According to r2SCAN, BaRuGeO6 [P312] has an a of 5.109 Å, a c-axis length of 5.744 Å, a ρ_calc of 5.206 g/cc and a mean nearest-neighbour distance of 1.988 Å.

At the HSE06 level, In4Al3Sb7 [R3m] (R3m order with 29% unlike pairs) shows an a of 4.513 Å, a c-axis length of 77.42 Å, a ρ_calc of 5.079 g/cc and a mean nearest-neighbour distance of 2.732 Å.

At the r2SCAN level, Cd7ZnSeTe7 [R3m] shows an a of 4.559 Å, a c-axis length of 89.56 Å, a ρ_calc of 5.638 g/cc and a mean nearest-neighbour distance of 2.768 Å.

According to r2SCAN+D3(BJ), rhombohedral SnSb6Te10 [R-3m, rhombohedral] has an a of 4.301 Å, a c-axis length of 103.8 Å, a ρ_calc of 6.363 g/cc and a mean nearest-neighbour distance of 3.040 Å.

At the r2SCAN level, rhombohedral In7Te10 [R32, rhombohedral] (4.5 GPa) shows an a of 14.36 Å, a c-axis length of 18.48 Å, a ρ_calc of 6.278 g/cc, a mean nearest-neighbour distance of 2.740 Å, a d_min(Te–first shell) of 2.703 Å and a distance from Te to its farthest first-shell neighbor of 2.833 Å. Experiment gives In7Te10 (R32) at ambient pressure a = 14.873, c = 18.91 Å (diffraction).

According to r2SCAN, NaRuBiSbO6 [R3] has an a of 5.430 Å, a c-axis length of 15.44 Å, a ρ_calc of 6.959 g/cc, a mean nearest-neighbour distance of 2.071 Å, a d_min(Na–first shell) of 2.251 Å and a distance from Na to its farthest first-shell neighbor of 2.251 Å.

According to PBEsol, orthorhombic Ir3Co4 [Immm, orthorhombic] (6 GPa) has an a of 2.592 Å, a lattice parameter b of 3.519 Å, a c-axis length of 17.91 Å, a ρ_calc of 16.52 g/cc, a mean nearest-neighbour distance of 2.511 Å and a d_min(Co–first shell) of 2.490 Å.

According to r2SCAN, rhombohedral La2OSeF2 [R-3m, rhombohedral] (12 GPa) has an a of 4.030 Å, a c-axis length of 42.82 Å, a ρ_calc of 6.796 g/cc, a mean nearest-neighbour distance of 2.460 Å, a d_min(F–first shell) of 2.338 Å and a distance from F to its farthest first-shell neighbor of 2.662 Å. In experiments on La2OSeF2 (R-3m) at ambient pressure, a = 4.181, c = 44.782 Å (single crystal, single-crystal X-ray diffraction).

According to r2SCAN, Rb2AgBiBr6 [Fm-3m] (+2% uniaxial strain along [111]) has an a of 11.30 Å, a ρ_calc of 4.455 g/cc, a mean nearest-neighbour distance of 3.036 Å, a d_min(Ag–first shell) of 2.799 Å, a distance from Ag to its farthest first-shell neighbor of 2.799 Å and an average strain perpendicular to the loading direction of -0.734 %.

At the HSE06+D3 level, triclinic C6H8B2Te4 [P-1, triclinic] (2 GPa) shows an a of 4.193 Å, a lattice parameter b of 6.570 Å, a c-axis length of 10.91 Å, a ρ_calc of 3.522 g/cc, a mean nearest-neighbour distance of 1.393 Å and a d_min(Te–first shell) of 1.659 Å.

According to HSE06, orthorhombic FeSi2 [Cmce, orthorhombic] (biaxial ε∥ = +3%, (100) plane) has an a of 9.648 Å, a lattice parameter b of 7.880 Å, a c-axis length of 7.959 Å, a ρ_calc of 4.918 g/cc, a mean nearest-neighbour distance of 2.341 Å and a d_min(Si–first shell) of 2.339 Å. In the lab, FeSi2 (Cmce) shows a = 9.863, b = 7.791, c = 7.833 Å (diffraction, on the paper's own axes). In the lab, unstrained FeSi2 (Cmce) shows a density of 4.93 g/cm³ (298 K, pycnometric).

At the r2SCAN level, trigonal CoAuCuSn3 [P-3m1, trigonal] shows an a of 4.091 Å, a c-axis length of 15.85 Å, a ρ_calc of 9.768 g/cc and a mean nearest-neighbour distance of 2.597 Å.